First-principles data

1. dibismuth tetroxide (BiO2) (P42/mnm), at 4 GPa: MACE-MPA-0 (machine-learned potential) volume 15.4 Å3/atom [experimental value: BiO2 (P21/m) at ambient pressure: volume 23.80 Å³/atom (298 K, diffraction)]
2. Ag2CuSn (Pmn21), +2.25% shear strain between [001] and [100]: GGA-PBEsol DOS near E_F (about ±0.2 eV) 0.258 states/eV per atom, strain energy 0.907 meV/atom, shearing stress (τ) 0.806 GPa
3. zinc-blende SnC (F-43m): GGA-PBE Poisson's ratio ν_H in the Hill approximation 0.220, hardness (Vickers, empirical estimate) 12.94 GPa, polycrystalline P-wave velocity 5.999 km/s, aggregate shear-wave velocity V_S 3.596 km/s, elastic Debye temperature θ_D 466.4 K
4. Ti4Se3Te5 (P3m1), on the lattice of Mo4Se3Te5: rev-vdW-DF2 DOS near E_F (about ±0.4 eV) 0.807 states/eV per atom
5. TiZr2TaSi4 (Pmmm): r2SCAN meta-GGA (remark: doubtful: it includes the strain energy of another functional's geometry) formation energy from the elements -0.44 eV per atom
6. cubic barium metastannate (Pm-3m): GGA-PBEsol calculated lowest direct band-gap energy E_dir 0.646 eV [experimental value: smallest direct gap 3.57 eV (cubic perovskite, single crystal, 300 K, STEM-EELS)]
7. YSbS3, two-dimensional (2D) nanosheet: GGA-PBEsol calculated lowest direct band-gap energy E_dir 1.827 eV
8. CdZnO2 (P3m1), -3% uniaxial strain along [0001], other dimensions held: GGA-PBEsol (remark: without LO-TO splitting) highest-frequency Γ mode without LO–TO splitting 567 cm⁻¹
9. Ba2BiTaS6 (Fm-3m): DFT-LDA (remark: doubtful: it includes the strain energy of another functional's geometry) formation energy from the elements -1.31 eV per atom
10. IrAg2NiAl4 (Pmm2): GGA-PBEsol formation energy from the elements -0.42 eV per atom
11. ScInN2 (P4/mmm), -0.75% uniaxial strain along [001]: GGA-PBEsol mean transverse strain ε_trans 0.211 %
12. BiSb3Se2Te4, sheet, +1.6% uniaxial strain in its plane, at right angles to a shortest lattice vector, other dimensions held: HSE06 hybrid DFT calculated electronic band gap 0.94 eV
13. ZrGeSi4N8 (R3m): PET-MAD-S 1.6 (machine-learned potential) (remark: without LO-TO splitting) highest-frequency Γ mode without LO–TO splitting 941 cm⁻¹
14. In3GaO6 (R3): GGA-PBE calculated electronic band gap 1.17 eV
15. Sc2AsPO8 (I-4m2): mBJ hole effective mass (harmonic mean over directions) 4.059 m_e
16. SrCaScTcO6 (F-43m): GGA-PBEsol formation energy from the elements -2.69 eV per atom
17. cubic perovskite caesium calcium fluoride: r2SCAN meta-GGA Poisson's ratio ν_H in the Hill approximation 0.267, polycrystalline P-wave velocity 4.852 km/s, aggregate shear-wave velocity V_S 2.738 km/s, elastic Debye temperature θ_D 342.6 K
18. VFe (Pm-3m), -0.5% biaxial strain in the (001) plane: DFT-LDA net magnetization 0.36 μB/atom [experimental value: unstrained VFe (CuZn type, Pm-3m): saturation moment per atom 0.49 μB (0 K, ordered state)]
19. Ag3CuNi2Sn2 (P-4m2): GGA-PBE DOS near E_F (about ±0.2 eV) 0.449 states/eV per atom
20. SnTiS2Se2, two-dimensional (2D) nanosheet, on the lattice of SnGeS2Se2: r2SCAN meta-GGA (remark: doubtful) vacuum work function 6.14 eV
21. elemental antimony (Sb) (Fm-3m): SevenNet-0 (machine-learned potential) C11 46.73 GPa, C12 54.91 GPa, C44 5.05 GPa
22. HfZr3Se8 (C2/m): DFT-LDA DOS near E_F (about ±0.4 eV) 0.339 states/eV per atom
23. BaSrHf2O6 (I-42m): HSE06@PBE calculated lowest direct band-gap energy E_dir 5.733 eV
24. NbW2Ga6 (C222): GGA-PBEsol formation energy from the elements 0.00 eV per atom
25. Pb2BiTaO6 (Amm2), -1.5% biaxial strain in the (001) plane: GGA-PBEsol electron effective mass m* 0.52 m_e
26. gallium monoarsenide (GaAs) (P63/mmc): GFN1-xTB (tight binding) bulk elastic modulus 65 GPa [experimental value: GaAs (cubic, F-43m): bulk modulus 75 GPa]
27. Mg3GaAlO6 (R3m), +0.5% uniaxial strain along [0001]: r2SCAN meta-GGA unit-cell parameter a 3.174 Å, lattice parameter c 40.91 Å, D_calc 3.707 g cm⁻³, average nearest-neighbour interatomic distance 1.937 Å, shortest Al–neighbor distance in the first coordination shell 2.045 Å, maximum first-shell bond length around aluminum 2.047 Å
28. FePdNi (Imm2), -3% uniaxial strain along [010]: WC net magnetization 1.25 μB/atom
29. FeCoPdRh (Pmmm): DFT-LDA net magnetization 1.29 μB/atom
30. Ge2Ga2Te5 (P-3m1), +1.2% biaxial strain in the (0001) plane: r2SCAN+rVV10 (remark: doubtful) strain energy 2.246 meV/atom
31. PtCo3Ge2Si2 (Pm), +1% uniaxial strain along [001]: r2SCAN meta-GGA DOS near E_F (about ±0.2 eV) 0.335 states/eV per atom, strain energy 0.758 meV/atom, σ (uniaxial, tension positive) 2.098 GPa
32. Rb4Ni2O5 (P21/c): PBE+U net magnetization 0.00 μB/atom